First-principles data

r²SCAN gives trigonal Pt3Sb2 (P-3m1, No. 164) a V/N of 20 Å³/atom.

r2SCAN+U+rVV10 predicts that KAgMnI4 (I-4) has a V/N of 39 Å³/atom.

r²SCAN predicts that tetragonal Ga2La4N (I4/mmm, No. 139) has a V/N of 28 Å³/atom.

r2SCAN+rVV10 predicts that monoclinic AsBiCa2Ga (P2_1/m, No. 11) has a V/N of 28 Å³/atom.

r2SCAN+U gives monoclinic Ni3O8Rb8 (C2/m, No. 12) a V/N of 23 Å³/atom.

r²SCAN predicts that TiV4Mn (C2/m) has a V/N of 14 Å³/atom.

r²SCAN predicts that Rh2SbAs (P21/m) has a V/N of 17 Å³/atom.

r2SCAN+rVV10 predicts that monoclinic C5H11ClN4O (P2_1, No. 4) has a V/N of 9 Å³/atom. Experimentally, C5H11ClN4O (P21) has a volume of 9.14 Å³/atom (150 K, diffraction).

r²SCAN predicts that tetragonal AsCaRu2Si (I4mm, No. 107) has a V/N of 17 Å³/atom.

r2SCAN+rVV10 predicts that monoclinic CHN5O2 (P2_1, No. 4) has a V/N of 11 Å³/atom. Experimentally, it has a volume of 11.18 Å³/atom (123 K, diffraction).

r2SCAN+U+rVV10 predicts that monoclinic Br6FeHf (C2/c, No. 15) has a V/N of 29 Å³/atom.

r2SCAN+rVV10 predicts that monoclinic Br4Cs2Zn (P2_1/m, No. 11) has a V/N of 37 Å³/atom. When Br4Cs2Zn (Pnma) is measured, the volume is 38.24 Å³/atom (diffraction).

r²SCAN gives tetragonal CaPtRhY (P4mm, No. 99) a V/N of 21 Å³/atom.

r²SCAN predicts that orthorhombic BCaLiO3 (Pbca, No. 61) has a V/N of 10 Å³/atom. In experiments on it, the volume is 10.30 Å³/atom (diffraction).

r²SCAN predicts that rhombohedral Ir3NiSc2 (R-3m, No. 166) has a V/N of 16 Å³/atom.

r²SCAN predicts that tetragonal AuCu4Pd3 (P4/mmm, No. 123) has a V/N of 14 Å³/atom.